| formula | symmetry | system | functional | remark | result | experiment |
|---|---|---|---|---|---|---|
| tetragonal nickel cobalt silicide (Ni6CoSi7) | P4/mmm, No. 123 | -1% (100) biaxial strain | DFT-PBEsol | - | N(E) within ~0.4 eV of EF 0.375 states/eV per atom; strain-induced change in total energy 0.910 meV atom⁻¹; mean biaxial stress (tension positive) -0.826 GPa | - |
| CuSnBiSb | Pm | - | MACE-MPA-0 (machine-learned potential) | - | Hill shear modulus 10.90 GPa; Hill Young's modulus EH 30.16 GPa; νH 0.384; aggregate compressional wave velocity VP 2.932 km s⁻¹; vt (polycrystal) 1.274 km s⁻¹; ΘD (elastic) 135.4 K | - |
| monoclinic vanadium bromide (VBr3) | C2/m, No. 12 | ferromagnetic configuration | r2SCAN+D3(BJ) | - | magnetic moment per atom 0.5 Bohr magnetons per atom | - |
| tetragonal Hf-Fe-Al compound HfFeAl5 | P4/mmm, No. 123 | -2.4% (110) biaxial strain | rMS-RPBEl | doubtful: the average over energy may be far from the value at the Fermi level itself, and can even change the other way | N(E) within ~0.2 eV of EF 0.388 states/eV per atom | - |
| KBaP | F-43m | - | hybrid DFT (HSE06) | - | cell volume per atom 37 A^3/atom | - |
| tetragonal ordered Sn0.5Ge0.25Si0.25O2 | I-4, No. 82 | - | DFT (r2SCAN) | - | cell volume per atom 10 A^3/atom | - |
| tetragonal lead titanium oxide (Pb2TiO4) | I4/mmm, No. 139 | - | DFT-PBEsol | - | ΔEf -2.0 eV atom⁻¹ | - |
| monoclinic ordered AlGaS0.5Te2.5 | Cm, No. 8 | - | SG4 | doubtful: it includes the strain energy of another functional's geometry | ΔEf -0.3 eV atom⁻¹ | - |
| triclinic C26H10N4Se4 | P-1, No. 2 | constrained to the C26H10N4S4 lattice | r2SCAN+rVV10 | doubtful | average electron effective mass 1.13 m0 | - |
| trigonal ordered In0.75Ga0.25P0.25As0.75 | P3m1, No. 156 | -0.75% (0001) biaxial strain | DFT (r2SCAN) | - | cell volume per atom 26 A^3/atom | - |
| β-V2O5 | P2_1/m, No. 11 | +1% (001) biaxial strain | rev-vdW-DF2 | - | directionally averaged hole effective mass (harmonic mean) 2.358 m0; strain-induced change in total energy 1.660 meV atom⁻¹; mean biaxial stress (tension positive) 2.469 GPa | - |
| Ruddlesden-Popper Ba2ZrO4 | I4/mmm | - | hybrid DFT (HSE06) | - | calculated VBM–CBM gap 4.6 eV | - |
| tetragonal ordered Sn0.2Ge0.8Se0.6Te0.4 | I4mm, No. 107 | -2% (110) biaxial strain | DFT (r2SCAN) | doubtful: the gap is so narrow that the bands may be inverted | directionally averaged hole effective mass (harmonic mean) 0.077 m0 | - |
| tetragonal cesium thallium chloride (Cs2TlCl5) | I4mm, No. 107 | +1.5% uniaxial strain parallel to [110] | LAK | - | cell volume per atom 36 A^3/atom | unstrained Cs2TlCl5 (Pnma): volume 32.49 Å³/atom (diffraction) |
| La3CuGeS7 | P63 | - | PET-OMat-S (machine-learned potential) | - | cell volume per atom 23 A^3/atom | volume 22.41 Å³/atom (296 K, diffraction) |
| InGaAs2 | Fd-3m | - | hybrid DFT (HSE06) | doubtful: it includes the strain energy of another functional's geometry | total energy with respect to the P4/mmm-ordered phase -29.96 meV atom⁻¹ | - |
| orthorhombic Ru-Pt compound Ru7Pt | Fmm2, No. 42 | -2% uniaxial strain parallel to [010] | PET-MAD-S 1.6 (machine-learned potential) | - | strain-induced change in total energy 8.020 meV atom⁻¹; longitudinal stress in uniaxial tension (+) or compression (−) -9.658 GPa | - |
| cubic Ti-Fe-Ir compound TiFe4Ir | F-43m, No. 216 | -2.4% uniaxial strain parallel to [001] | rVV10 | - | cell volume per atom 13 A^3/atom | - |
| PdNi2Au2In | P3m1 | - | r2SCAN-L | doubtful: the cells may differ in a second way, such as a distortion that only some of them made, so their differences needn't come from the stated change | R at 589 nm 58.96 %; real part of the complex refractive index at 589 nm 2.656; 589 nm extinction coefficient 3.539; real part of the complex refractive index at 193 nm 1.448; 193 nm extinction coefficient 1.710 | - |
| orthorhombic ordered Mg0.5Zn0.5SnAs2 | Ama2, No. 40 | - | MS-PBEl | doubtful: it includes the strain energy of another functional's geometry | total energy with respect to the I-4-ordered phase 29.80 meV atom⁻¹ | - |
| tetragonal niobium nickel germanide (NbNiGe) | P4/nmm, No. 129 | - | DFT-PBEsol | - | ΔEf -0.5 eV atom⁻¹ | - |
| Ag7Ni3 | C2/m | - | DFT-PBEsol | - | N(E) within ~0.2 eV of EF 0.726 states/eV per atom; degree of spin polarisation around EF -38.70 %; maximum site-projected spin moment 0.414 μ_B | - |
| trigonal NbTi2SSe5 | P3m1, No. 156 | - | r2SCAN+rVV10 | - | a-axis length 3.506 Å; c-axis lattice parameter 18.25 Å; D_calc 5.262 g/cc; average nearest-neighbor distance 2.539 Å; distance from selenium to the closest atom in its first coordination shell 2.540 Å; d_max from Se to its first coordination shell 2.605 Å | - |
| Ni3In | P63/mmc | at 12 GPa | DFT-PBEsol | - | cell volume per atom 12 A^3/atom | - |
| tetragonal Ru-Co compound Ru3Co2 | I4/mmm, No. 139 | -2.4% uniaxial strain parallel to [001] | HSEsol | - | calculated VBM–CBM gap 0.0 eV | - |
| hexagonal strontium nickel oxide (SrNiO3) | P6_3mc, No. 186 | -1.5% (11-20) biaxial strain | DFT-PBEsol | - | cell volume per atom 12 A^3/atom | - |
| Ni3AgSb2Bi | Cm | - | MACE-MPA-0 (machine-learned potential) | - | Hill shear modulus 28.06 GPa; Hill Young's modulus EH 75.67 GPa; νH 0.349; aggregate compressional wave velocity VP 3.597 km s⁻¹; vt (polycrystal) 1.734 km s⁻¹; ΘD (elastic) 218.6 K | - |
| monoclinic lanthanum aluminum chloride (LaAlCl6) | C2, No. 5 | - | r2SCAN+D3(BJ) | doubtful: two programs disagree under rev-vdW-DF2 | calculated min. direct gap 4.797 eV | - |
| hexagonal NbMo2Se4Te2 | P-6m2, No. 187 | +0.8% uniaxial strain parallel to [11-20] | rev-vdW-DF2 | - | magnetic moment per atom 0.1 Bohr magnetons per atom | - |
| tetragonal ordered Cd0.8Zn0.2Se | I-4, No. 82 | - | DFT (LDA) | - | average electron effective mass 0.05 m0 | - |
| orthorhombic Au2HgSnS2Te2 | Fmm2, No. 42 | - | DFT (r2SCAN) | doubtful | average nearest-neighbor distance 2.566 Å; a-axis length 8.519 Å; c-axis lattice parameter 12.15 Å | - |
| triclinic In3Ga3NP4As | P1, No. 1 | - | hybrid DFT (HSE06) | - | a-axis length 6.749 Å; cell length b 6.788 Å; c-axis lattice parameter 7.529 Å; D_calc 4.955 g/cc; average nearest-neighbor distance 2.253 Å; distance from gallium to the closest atom in its first coordination shell 1.964 Å | - |